DFT results

InB$_3$P$_2$As$_2$ (Amm2), neutral P-on-As antisite defect, periodic cell with 72 atoms by r2SCAN+D3(BJ)-ATM+SOC -> near-Fermi-level density of states (DOS, window half-width ≈ 0.4 eV) 0.037 states/eV per atom
FeBi$_2$HfO$_6$ (P2$_1$/c), (010) face, 6.0 Å thick film by PBEsol -> E$_{surf}$ 0.67 J/m2
MgHfPd$_2$ (P6$_3$/mmc) by r2SCAN -> near-Fermi-level density of states (DOS, window half-width ≈ 0.4 eV) 0.561 states/eV per atom
Ta$_2$NbFe$_8$Ga (P3m1), neutral Ta vacancy (next to 12 Fe, 3 Ga and 1 Nb), periodic cell with 36 atoms by TASK (remark: doubtful) -> near-Fermi-level density of states (DOS, window half-width ≈ 0.4 eV) 0.851 states/eV per atom, spin polarization P close to the Fermi level -9.71 %, largest single-site spin moment (m$_{max}$) 2.677 Bohr magnetons
Hf5CuPb3 (P63/mcm), Sb substituting for Pb, 1 in 12 by PET-MAD-S 1.6 (machine-learned potential) -> ΔE$_{sub}$ -1.16 eV
Cs$_3$K$_2$AgSb$_2$ (R$\bar{3}$m) by r2SCAN -> CBM effective mass 0.21 mₑ
ordered Sb$_2$Se$_{0.5}$Te$_{2.5}$ (Cm), neutral Te vacancy (site 2 of 5), 30-atom supercell, referenced to the pure elements by rVV10 -> formation enthalpy 1.50 eV
BeTe (F-43m) by r2SCAN -> unit-cell parameter a 5.663 Å, D$_{calc}$ 4.997 g/cc, average nearest-neighbour interatomic distance 2.452 Å, average distance d$_{avg}$ from Be to the 4 nearest atoms 2.452 Å; vs experiment: a = 5.61 Å (sphalerite), density 5.09 g/cm³ (zincblende, calculated density)
rhombohedral LaAlO$_3$ (R$\bar{3}$c), Ta substituting for La, on 1 of 8 sublattice sites by r2SCAN -> ΔE$_{sub}$ 7.43 eV
Ca2MgCu2 (P-3m1), neutral N interstitial, 30-atom cell by v2-sregTM -> near-Fermi-level density of states (DOS, window half-width ≈ 0.4 eV) 0.580 states/eV per atom
Rb2ReI6 (Fm-3m), (111) surface, 19.4 Å film by HSE12 (remark: not the ground state) -> electron affinity (EA) 3.79 eV
ordered CuTe$_{0.5}$Se$_{1.5}$ (Cc), (010) face, 17.1 Å thick film by PBEsol -> electron affinity (EA) 4.39 eV
TaVRh$_6$ (P4/mmm), neutral vanadium vacancy, periodic cell with 32 atoms by r2SCAN -> near-Fermi-level density of states (DOS, window half-width ≈ 0.4 eV) 0.740 states/eV per atom
A15 V$_3$Sn, In substituting for vanadium, on 1 of 24 sublattice sites by AM05 -> near-Fermi-level density of states (DOS, window half-width ≈ 0.4 eV) 1.117 states/eV per atom
stillwellite-type PbBPO$_5$ by r2SCAN -> unit-cell parameter a 6.929 Å, cell parameter along the c axis 6.876 Å; vs experiment: a = 6.91, c = 6.871 Å (X-ray diffraction)
VAl$_2$B$_2$O$_7$ (R32) by MN15 -> calculated maximum bandgap in the neighbourhood of the Fermi energy 5.104 eV, calculated energy separation between the highest filled and lowest empty states 5.104 eV, largest single-site spin moment (m$_{max}$) 2.619 Bohr magnetons